Computed values

Crystal & Symmetry & measured & Method & Remark & Volume [Å³/atom] \\
\hline
ScBr₂Cl & Pm, monoclinic & - & DFT (PBE) & doubtful: it relaxed to a cell whose proportions differ from the given one's by over 8% & 40 \\
In₂Ga₄As₅N & Cm, monoclinic & - & PET-OMat-S (machine-learned potential) & - & 23 \\
B4PN3 & Cm & - & DFT-LDA & - & 7 \\
CsCl-type LaMg & - & volume = 31.05 Å³/atom (diffraction) & DFT (PBE) & - & 31 \\
CaCd₃C₄O₁₂ & P-1, triclinic & - & MACE-MPA-0 (machine-learned potential) & - & 13 \\
ordered Hf₀.₅Ti₀.₅O₂ & C2/m, monoclinic & - & DFT (PBEsol) & - & 12 \\
AlGa3Sb4 & P-43m & - & PET-MAD-S 1.6+D3(BJ) (machine-learned potential) & - & 29 \\
Ti2Pt2GeSi & R3m & - & PET-MAD-S 1.6 (machine-learned potential) & - & 17 \\
ZnCdSe2O6 & P21/c & - & DFT (PBEsol) & - & 12 \\
orthorhombic platinum monogermanide & - & volume = 16.08 Å³/atom (diffraction) & DFT (PBEsol) & - & 16 \\
L12 FePt₃ & - & volume = 14.42 Å³/atom (diffraction) & EAM (force field) & - & 14 \\
Bi4Se4IBr3 & Pm & - & r2SCAN meta-GGA & - & 33 \\
SnPtSSe₃ & C2/m, monoclinic & - & rev-vdW-DF2 & - & 23 \\
HfZr₂Ta₃N₆ & P-62m, hexagonal & - & DFT (PBE) & - & 11 \\
Pb₂AlTaO₆ & Fm-3m, cubic & - & r2SCAN meta-GGA & - & 12 \\
hexagonal Na3Sb & P63/mmc & volume = 29.48 Å³/atom (diffraction) & DFT (PBEsol) & - & 29 \\
Na4Br3F & Pm-3m & - & PET-MAD-S 1.6 (machine-learned potential) & - & 24 \\
wurtzite cadmium(II) telluride & - & CdTe (F-43m): volume = 34.01 Å³/atom (diffraction) & PET-OMat-S (machine-learned potential) & - & 36 \\
α-cristobalite silicon(IV) oxide & - & volume = 14.27 Å³/atom (diffraction) & rigid-ion Morse (force field) & - & 13 \\
Sn₄Hf₃GeN₈ & Pm, monoclinic & - & DFT-LDA & - & 15 \\
1T-TaSe2 & P-3m1 & TaSe2 (P63/mmc): volume = 21.67 Å³/atom (diffraction) & optB88-vdW & - & 23 \\
Al₃BP₄ & P-43m, cubic & - & DFT-LDA & - & 18 \\
Ti₂CoNiSi₂ & Pmn2₁, orthorhombic & - & DFT (PBE) & - & 13 \\
ordered Ge₂Sn₀.₅Si₀.₅N₄ & P1, triclinic & - & DFT (PBE) & - & 12 \\
PbSb2O6-type SrSb2O6 & P-31m & volume = 14.35 Å³/atom (294 K, diffraction) & r2SCAN meta-GGA & - & 15 \\
TiMoSi₄ & F222, orthorhombic & - & PET-OMAD-S (machine-learned potential) & - & 13 \\
TiWO5 & Pmn21 & - & MACE-MPA-0 (machine-learned potential) & - & 14 \\
Mg₂TiSnO₆ & R3, rhombohedral & - & DFT-LDA & - & 11 \\
2H-LiNbS₂ & P6₃/mmc, hexagonal & volume = 15.49 Å³/atom (diffraction) & DFT (PBEsol) & - & 15 \\
HfVN₂ & Pmmn, orthorhombic & - & r2SCAN meta-GGA & - & 10 \\
AuCuSn8 & C222 & - & RPBE & - & 27 \\
SiGe₂N₄ & P2₁/m, monoclinic & - & SevenNet-0 (machine-learned potential) & - & 12 \\